DFT results

Calculations on NbWS2Se2 in P-6m2 (+3% strain along [11-20], no Poisson relaxation) with optB88-vdW yield a calculated energy gap of 0.0 eV.
Calculations on ordered AlTe0.25Se0.25S0.5 in R3m with SevenNet-0+D3(BJ) (machine-learned potential) yield a ΔE_f of -0.6 eV per atom.
With DFT-HSE06, we obtain for orthorhombic FeSe in Cmme (biaxial ε_∥ = -1.5%, (001) plane) a maximum local spin moment of 3.143 μ_B.
With DFT-PBE, we obtain for alpha-CuInSe2 (uniaxially strained by +1.5% along [110]) a strain energy per atom of 0.988 meV per atom and a uniaxial stress (tension positive) of 0.877 GPa.
With DFT-PBEsol, we obtain for TiZrCN in P4/mmm (+3% strain along [100], no Poisson relaxation) a density of states within about 0.2 eV of the Fermi energy of 0.331 states/eV per atom, an avg. Fermi velocity v_F of 6.113 10⁵ m/s, a strain energy per atom of 13.67 meV per atom and a uniaxial stress (tension positive) of 12.94 GPa.
Calculations on ordered In0.5Al0.5N in Pmn21 with SCAN yield a hole conductivity effective mass (directional harmonic mean) of 0.499 mₑ.
Calculations on vacancy-ordered double perovskite Cs2TeCl6 in Fm-3m (+1% biaxial strain in the (001) plane) with DFT (LDA) (remark: doubtful) yield a hole conductivity effective mass (directional harmonic mean) of 2.625 mₑ.
With DFT-PBE, we obtain for zinc-blende BP in F-43m a polycrystalline shear modulus in the Voigt-Reuss-Hill approximation of 162.6 GPa, an E_Hill of 365.4 GPa, an elastic constant C11 of 339.9 GPa, an elastic constant C12 of 73.03 GPa and an elastic constant C44 of 185.5 GPa. Experiment gives it a shear modulus of 136 GPa, a Young's modulus of 362 GPa (polycrystal, nanoindentation), a C11 of 315 GPa (293 K), a C12 of 100 GPa (293 K) and a C44 of 160 GPa (zincblende, 298 K, Brillouin scattering).
With DFT-r2SCAN, we obtain for ordered Mg0.5Zn0.5O in F-43m (remark: doubtful: it includes the strain energy of another functional's geometry) a ΔE_f of -2.3 eV per atom.
With DFT-r2SCAN, we obtain for Cd5S3Se2 in Cm (+3% biaxial strain in the (001) plane) a hole conductivity effective mass (directional harmonic mean) of 0.296 mₑ.
Calculations on the calcium titanium sulfide CaTi4S8 in R-3m (uniaxially strained by -2% along [11-20]) with DFT-PBE yield an average volume per atom of 21 Å³/atom.
Calculations on the manganese boride Mn2B in I4/mcm (same cell size and shape as Ni2B) with DFT-PBEsol yield a density of states within about 0.2 eV of the Fermi energy of 0.942 states/eV per atom.
With GFN1-xTB (tight binding), we obtain for GeBi2Te4 in R-3m (remark: without LO-TO splitting) a highest optical phonon frequency at Γ of 181 1/cm. In experiments on it, the highest zone-centre phonon is 159.8 cm⁻¹ (single crystal, 4 K, Raman scattering).
Calculations on Bi-I with DFT-PBE yield a lattice constant a of 4.585 Å, a c lattice constant of 12.14 Å, a ρ of 9.419 g/cm^3, a ⟨d_NN⟩ of 3.108 Å and a d_min(Bi–any atom) of 3.108 Å. In the lab, Bi (R-3m) shows a = 4.546, c = 11.862 Å (trigonal) and a density of 9.8 g/cm³ (native bismuth).
With DFT-PBEsol, we obtain for the indium aluminum oxide InAlO3 in C2/m an electron band mass of 0.25 mₑ.
With PW91, we obtain for ordered CdSe0.25Te0.75 in Cm (biaxial ε_∥ = +1.2%, (100) plane) an average volume per atom of 35 Å³/atom.
With revPBE+D3(BJ), we obtain for rock-salt LiCl in Fm-3m (1.5 GPa) an electron band mass of 0.43 mₑ.
Calculations on a sheet of GeO with DFT-PBE yield a calculated energy gap of 2.3 eV.
Calculations on GeSi3O8 in C2 (+1% biaxial strain in the (001) plane) with rigid-ion Morse (force field) yield a strain energy per atom of 0.324 meV per atom and an average in-plane normal stress (+ tensile, − compressive) of 0.336 GPa.
With DFT-PBE, we obtain for a two-dimensional structure of ordered AlSe0.5S0.5 (remark: doubtful) an electron band mass of 0.53 mₑ.
With DFT (LDA), we obtain for LiCaGa in P-6m2 (-0.8% biaxial strain in the (0001) plane) a density of states within about 0.2 eV of the Fermi energy of 0.859 states/eV per atom.
With rev-vdW-DF2, we obtain for the niobium zirconium tin sulfide NbZrSnS6 in P3m1 a ΔE_f of -0.9 eV per atom.
Calculations on the magnesium zinc oxide MgZn2O3 in P3m1 (biaxial ε_∥ = +0.75%, (0001) plane) with HSE06@PBE yield a calculated direct band gap of 2.998 eV. As measured, MgZn2O3 (alloy, P63mc) has a band gap of 3.99 eV (film, optical transmission).
Calculations on the lithium indium selenide LiInSe2 in I4/mcm with DFT-PBE yield an average volume per atom of 24 Å³/atom.